DFT results

GaAsO$_{4}$ [No. 13]
functional: HSE06
calculated energy band gap: 5.31 eV

TiAs2O7 [P21/c]
functional: HSE06
calculated energy band gap: 4.78 eV

Mg$_{4}$Te$_{3}$S [No. 25]
functional: HSE06
calculated energy band gap: 2.65 eV

Mg$_{4}$Zn$_{4}$P$_{12}$ON$_{24}$ [No. 215]
functional: HSE06
calculated energy band gap: 3.86 eV

Cu$_{2}$NiSiS$_{4}$ [No. 42]
functional: HSE06
calculated energy band gap: 1.35 eV

β-Ca2SiO4 [P21/c]
functional: GW (G₀W₀@r²SCAN)
calculated energy band gap: 7.86 eV

Ca6RhCu5As6 [P-62m]
functional: HSE06
calculated energy band gap: 0.00 eV

Zn$_{5}$Te$_{4}$Se [No. 5]
functional: HSE06
calculated energy band gap: 2.14 eV

LiGdAg2Ir2(SO4)6 [Cc]
functional: HSE06
calculated energy band gap: 4.09 eV

LiAlHf$_{2}$N$_{4}$ [No. 7]
functional: r2SCAN
calculated energy band gap: 3.03 eV

Ac2TeS2 [P63/mmc]
functional: HSE06
calculated energy band gap: 3.05 eV

CsK$_{3}$LaBi$_{3}$S$_{8}$ [No. 166]
functional: r2SCAN
calculated energy band gap: 2.09 eV

defect chalcopyrite HgIn$_{2}$Te$_{4}$
functional: HSE06
calculated energy band gap: 1.30 eV
measured: band gap 0.86 eV

K2NiSnSe4 [I4/mcm]
functional: r2SCAN
calculated energy band gap: 0.96 eV

ScSe$_{3}$ [No. 11]
functional: rev-vdW-DF2
calculated energy band gap: 0.00 eV

Pt2CuGa [P4/mmm]
functional: r2SCAN
calculated energy band gap: 0.00 eV

K$_{3}$SbO$_{4}$ [No. 13]
functional: HSE06
calculated energy band gap: 3.83 eV

Pb$_{15}$PtS$_{32}$ [No. 79]
functional: HSE06
calculated energy band gap: 0.95 eV

Ga$_{2}$TiO$_{5}$ [No. 14]
functional: HSE06
calculated energy band gap: 5.11 eV

half-Heusler TiNiGe [No. 216]
functional: HSE06
calculated energy band gap: 0.86 eV

PbV2O7 [Pa-3]
functional: r²SCAN+U
calculated energy band gap: 2.34 eV

double perovskite Sr$_{2}$CaTeO$_{6}$
functional: HSE06
calculated energy band gap: 5.47 eV
measured: band gap 3.75 eV (monoclinic double perovskite, ceramic, UV-vis diffuse reflectance)

YAcN2 [Pna21]
functional: r²SCANh
calculated energy band gap: 2.13 eV

RbPt$_{2}$IrSe$_{6}$ [No. 12]
functional: HSE06
calculated energy band gap: 1.77 eV

Ca6Lu2O9 [P-3m1]
functional: r2SCAN
calculated energy band gap: 4.03 eV

GeSi [No. 151]
functional: evGW0
calculated energy band gap: 2.02 eV
measured: Si0.5Ge0.5 (alloy, amorphous): optical gap 1.45 eV (film, hydrogenated a-Si,Ge:H, about 50 at.% Ge, glow discharge, Tauc plot)

LuNi$_{4}$ [No. 151]
functional: r2SCAN
calculated energy band gap: 0.00 eV

Sr$_{4}$Mg$_{2}$WTeO$_{12}$ [No. 148]
functional: HSE06
calculated energy band gap: 4.69 eV

SrHfSiO$_{5}$ [No. 15]
functional: HSE06
calculated energy band gap: 6.46 eV

GeSi$_{7}$C$_{8}$ [No. 156]
functional: G0W0 with spin-orbit coupling
calculated energy band gap: 3.52 eV

CuMgTeI [P-421m]
functional: HSE06
calculated energy band gap: 2.70 eV

Ba$_{2}$AgAsSe [No. 194]
functional: HSE06
calculated energy band gap: 1.12 eV